* Ru4NiAl5 (P4/mmm): hybrid DFT (HSE06) calculated VBM–CBM gap 0.0 eV
* Y2Cu2GeSn (P3m1): DFT (r2SCAN) calculated VBM–CBM gap 0.0 eV
* CaZnPb, (10-10) slab, thickness of about 12 Å, with substitution of the outermost Zn by In: hybrid DFT (HSE06) calculated VBM–CBM gap 0.0 eV
* YGaN2(11-20) slab (P3m1), 5.3-Å-thick slab: hybrid DFT (HSE06) calculated VBM–CBM gap 2.1 eV
* Ta2CoSi2(1 0 0) slab (C2/m), 8.4-Å-thick slab: hybrid DFT (HSE06) calculated VBM–CBM gap 0.0 eV
* CsO4Br (I4_1/amd): DFT (r2SCAN) calculated VBM–CBM gap 4.2 eV
* Zn2SiO4 (I-42m), (101) surface, 8.1 Å film: DFT (PBEsol) calculated VBM–CBM gap 2.8 eV [observed: bulk Zn2SiO4 (willemite, R-3): band gap = 5.4 eV]
* Ti2NbC (C2/m): DFT (PBEsol) calculated VBM–CBM gap 0.0 eV
* ordered In0.2Ga0.4Al0.4P(1 0 0) slab (I-4m2), 3.9-Å-thick slab: hybrid DFT (HSE06) calculated VBM–CBM gap 2.4 eV
* tetragonal YNbO4: LAK calculated VBM–CBM gap 4.5 eV [observed: YNbO4 (monoclinic fergusonite, C2/c): band gap = 4.56 eV (powder, 300 K, diffuse reflectance)]
* cubic NaO3Cl: hybrid DFT (HSE06) calculated VBM–CBM gap 7.7 eV
* CuCd2InS4 (I-42m): hybrid DFT (HSE06) calculated VBM–CBM gap 1.5 eV
* ordered AgCNTe0.75S0.25 (Pm): M06-SX calculated VBM–CBM gap 2.9 eV
* CsGaCl3(0 1 0) slab (P-1), 6.6-Å-thick slab: HISS+SOC calculated VBM–CBM gap 5.6 eV
* TaCo6Ga (P4/mmm): AM05 calculated VBM–CBM gap 0.0 eV
* ZrTi2Sn2Se10 (C2/m): r²SCAN+D3(BJ) calculated VBM–CBM gap 0.3 eV